First-principles data

## alpha-MoB2 (space group P6/mmm)
DFT (r2SCAN) results
cell length a: 3.020 Å
unit cell dimension c: 3.327 Å
volumetric mass density: 7.431 g/cm³
average distance from each atom to its closest neighbor: 1.966 Å
shortest interatomic distance: 1.744 Å
measured: a = 3.05, c = 3.11 Å (C32), density = 7.78 g/cm³ (AlB2 type, X-ray density)

## monoclinic MgCdIn4O8 (space group C2/m, #12)
DFT (r2SCAN) results
cell length a: 10.99 Å
b: 6.449 Å
unit cell dimension c: 6.348 Å

## monoclinic Sc3Ti2TaN6 (space group C2/m, #12), Nb_Ti, 1 of 6 replaced
DFT (PBEsol) results
cell length a: 5.321 Å
b: 9.211 Å
unit cell dimension c: 5.368 Å
average distance from the dopant site to its 6 nearest neighbors: 2.190 Å
ΔV/V (per-atom volumes): 0.652 %

## GdBi2O4Cl (space group P4/mmm), Sn substituting for Bi, under -3% of biaxial strain in the (001) plane, 12.5% Sn
DFT (PBEsol) results
cell length a: 3.751 Å
unit cell dimension c: 9.033 Å
average distance from the dopant site to its 4 nearest neighbors: 2.096 Å
ΔV/V (per-atom volumes): -0.567 %

## trigonal Mo3SnS7Te (space group P3m1, #156)
r²SCAN+rVV10 results
cell length a: 3.321 Å
unit cell dimension c: 25.11 Å

## Hf2CN (space group I41/amd)
DFT (r2SCAN) results
cell length a: 4.576 Å
unit cell dimension c: 9.207 Å

## Rh3Al (space group I4/mmm), Ge substituting for Al, 1 in 8
DFT (r2SCAN) results
cell length a: 3.844 Å
unit cell dimension c: 7.408 Å
average distance from the dopant site to its 12 nearest neighbors: 2.692 Å
ΔV/V (per-atom volumes): 0.130 %

## hexagonal dinickel germanide (space group P63/mmc, #194), Fe_Ge, 1 of 12 replaced
DFT (r2SCAN) results
cell length a: 3.982 Å
unit cell dimension c: 5.016 Å
average distance from the dopant site to its 11 nearest neighbors: 2.514 Å
ΔV/V (per-atom volumes): -0.198 %

## trigonal Sr2TeBr2 (space group P-3m1, #164), S_Br, 1 of 12 replaced
r²SCAN+D3(BJ) results
cell length a: 4.862 Å
unit cell dimension c: 8.508 Å
average distance from the dopant site to its 3 nearest neighbors: 2.872 Å
ΔV/V (per-atom volumes): -0.850 %

## triclinic Sb4S3Te3 (space group P1, #1), Ge_Sb (next to 2 S), 1 of 12 replaced
DFT (PBEsol) results
cell length a: 7.123 Å
b: 7.207 Å
unit cell dimension c: 8.200 Å
average distance from the dopant site to its 2 nearest neighbors: 2.340 Å
ΔV/V (per-atom volumes): -2.232 %

## triclinic CdZn3Te4 (space group P1, #1), Al_Cd, 1 of 4 replaced
DFT (r2SCAN) results
cell length a: 4.383 Å
b: 7.664 Å
unit cell dimension c: 7.604 Å
average distance from the dopant site to its 4 nearest neighbors: 2.663 Å
ΔV/V (per-atom volumes): -0.009 %

## tetragonal palladium(II) oxide, P_O, 1 of 16 replaced
DFT (r2SCAN) results
cell length a: 3.071 Å
unit cell dimension c: 5.443 Å
average distance from the dopant site to its 4 nearest neighbors: 2.153 Å
ΔV/V (per-atom volumes): 2.625 %

## cubic VMnRuCo (space group F-43m, #216)
DFT (r2SCAN) results
cell length a: 5.888 Å
volumetric mass density: 8.653 g/cm³
average distance from each atom to its closest neighbor: 2.549 Å
shortest interatomic distance: 2.549 Å

## Fe2Ir3 (space group R-3m)
DFT (r2SCAN) results
cell length a: 2.701 Å
unit cell dimension c: 32.15 Å
volumetric mass density: 16.88 g/cm³
average distance from each atom to its closest neighbor: 2.612 Å
shortest interatomic distance: 2.605 Å

## monoclinic HfTi2VSe8 (space group P2/m, #10)
r²SCAN+D3(BJ) results
cell length a: 6.053 Å
b: 7.141 Å
unit cell dimension c: 6.179 Å
volumetric mass density: 5.949 g/cm³
average distance from each atom to its closest neighbor: 2.547 Å
β angle of the conventional unit cell: 90.22 deg

## tetragonal In2GaP2Sb (space group I-4m2, #119), Pb_In, 1 of 10 replaced
DFT (r2SCAN) results
cell length a: 4.227 Å
unit cell dimension c: 18.14 Å
average distance from the dopant site to its 4 nearest neighbors: 2.806 Å
ΔV/V (per-atom volumes): 1.541 %

## ScCoFeSi2 (space group I-4m2), Os substituting for Fe, 1 in 5
DFT (r2SCAN) results
cell length a: 3.839 Å
unit cell dimension c: 9.362 Å
average distance from the dopant site to its 4 nearest neighbors: 2.313 Å
ΔV/V (per-atom volumes): 1.804 %

## skutterudite SrPt4Ge12
DFT (r2SCAN) results
cell length a: 8.682 Å
measured: a = 8.651 Å (295 K, powder X-ray diffraction)

## orthorhombic Ga6AlSb7 (space group Imm2, #44), Zn_Ga (site 2 of 3), 1 of 12 replaced
DFT (r2SCAN) results
cell length a: 4.332 Å
b: 30.42 Å
unit cell dimension c: 6.120 Å
average distance from the dopant site to its 4 nearest neighbors: 2.619 Å
ΔV/V (per-atom volumes): -0.388 %

## tetragonal MgTl2SiTe4 (space group I-42m, #121)
hybrid DFT (HSE06) results
cell length a: 8.585 Å
unit cell dimension c: 7.022 Å
volumetric mass density: 6.235 g/cm³
average distance from each atom to its closest neighbor: 2.812 Å
shortest interatomic distance: 2.531 Å

## monoclinic Ge4SeTe3 (space group Pm, #6), Sb_Se, 1 of 4 replaced
DFT (r2SCAN) results
cell length a: 4.408 Å
b: 8.196 Å
unit cell dimension c: 6.033 Å
average distance from the dopant site to its 3 nearest neighbors: 2.754 Å
ΔV/V (per-atom volumes): 0.367 %

## rhombohedral Ta5V2C7 (space group R-3m, #166), W_Ta (site 3 of 3), 6.67% W-doped
DFT (r2SCAN) results
cell length a: 3.107 Å
unit cell dimension c: 52.74 Å
average distance from the dopant site to its 6 nearest neighbors: 2.185 Å
ΔV/V (per-atom volumes): -0.365 %

## monoclinic InGaBP3 (space group Cm, #8)
DFT (r2SCAN) results
cell length a: 12.41 Å
b: 3.685 Å
unit cell dimension c: 5.405 Å

## tetragonal HfTi4NbN6 (space group P4mm, #99)
DFT (r2SCAN) results
cell length a: 3.063 Å
unit cell dimension c: 12.97 Å